Simulation summary

NbV2Ga2 [P4/mbm], Ti substituting for V, 1 in 12 / DFT-r2SCAN / near-Fermi-level density of states (DOS, window half-width ≈ 0.4 eV) 0.557 states/eV per atom
monoclinic WTi₂SiC₄ [Pm], neutral vacancy on the C sublattice (V_C) (next to 2 Si and 2 W), 32-atom supercell / AM05 / near-Fermi-level density of states (DOS, window half-width ≈ 0.4 eV) 0.381 states/eV per atom
tetragonal Ru₂Co₂CuAl₅ [P4/mmm] / DFT-r2SCAN / near-Fermi-level density of states (DOS, window half-width ≈ 0.4 eV) 0.383 states/eV per atom
orthorhombic VPd₂Ag [Cmmm] / DFT (LDA) / near-Fermi-level density of states (DOS, window half-width ≈ 0.4 eV) 0.887 states/eV per atom
monoclinic FeCr₂Te₄ [C2/m], Te-site Sb (Sb_Te) (5-fold site), 1 out of 16 / DFT-HSE06 / near-Fermi-level density of states (DOS, window half-width ≈ 0.4 eV) 0.178 states/eV per atom / DOS spin polarization near EF 50.78 % / net spin magnetic moment per cell 33.6 μB / maximum local spin moment 3.442 μB
rhombohedral Co₅Pt₂Pd [R3m] / DFT (LDA) / near-Fermi-level density of states (DOS, window half-width ≈ 0.4 eV) 1.126 states/eV per atom / DOS spin polarization near EF -59.07 % / maximum local spin moment 1.842 μB
monoclinic ordered Ge₃.₅Si₁.₅C₂ [Cm] / MS-PBEl / near-Fermi-level density of states (DOS, window half-width ≈ 0.4 eV) 0.138 states/eV per atom
orthorhombic Sr₂Ag₄ZnSn₃ [C222], Sr-site La (La_Sr), 1 out of 6 / DFT-PBEsol / near-Fermi-level density of states (DOS, window half-width ≈ 0.4 eV) 0.455 states/eV per atom
orthorhombic In₅N₂As₃ [Imm2], As-site Sn (Sn_As) (site 1 of 2), 1 out of 9 / DFT-PBEsol (remark: doubtful: it relaxed to a cell whose proportions differ from the given one's by over 8%) / near-Fermi-level density of states (DOS, window half-width ≈ 0.4 eV) 0.117 states/eV per atom
cubic perovskite SrFeO₃ / DFT-HSE06 / near-Fermi-level density of states (DOS, window half-width ≈ 0.4 eV) 0.080 states/eV per atom / DOS spin polarization near EF 98.69 % / maximum local spin moment 3.636 μB [lab value: ordered moment = 2.96 μB (cubic perovskite, single crystal, for Fe, 2 K, single-crystal neutron diffraction)]
trigonal Mg₂LaAs₂ [P3̄m1] / DFT-HSE06 / near-Fermi-level density of states (DOS, window half-width ≈ 0.4 eV) 0.280 states/eV per atom
Sr2CeAu6Ge6 [Fmmm] / DFT-r2SCAN / near-Fermi-level density of states (DOS, window half-width ≈ 0.4 eV) 0.825 states/eV per atom / ΔH_mix relative to CeAu₂Ge₂ (I4/mmm) and SrAu₂Ge₂ (I4/mmm) 15.65 meV atom⁻¹
Mg2Rh3In [Cmmm], neutral Mg-on-Rh antisite (next to 4 In and 4 Mg), 54-atom cell / DFT-r2SCAN / near-Fermi-level density of states (DOS, window half-width ≈ 0.4 eV) 0.378 states/eV per atom
hexagonal VMoIr₆ [P6̄m2], Ir-site Cu (Cu_Ir) (site 2 of 2), x_Cu = 16.7% / r2SCAN+SOC / near-Fermi-level density of states (DOS, window half-width ≈ 0.4 eV) 0.660 states/eV per atom
rhombohedral Hf₂ZrN₂ [R3m], N-site C (C_N) (next to 3 Hf and 3 Zr), 1 out of 14 / DFT-PBEsol / near-Fermi-level density of states (DOS, window half-width ≈ 0.4 eV) 0.478 states/eV per atom
SrMg6Ge2 [P4/mmm], Ga substituting for Ge, 1 in 8 / HSE12s / near-Fermi-level density of states (DOS, window half-width ≈ 0.4 eV) 0.296 states/eV per atom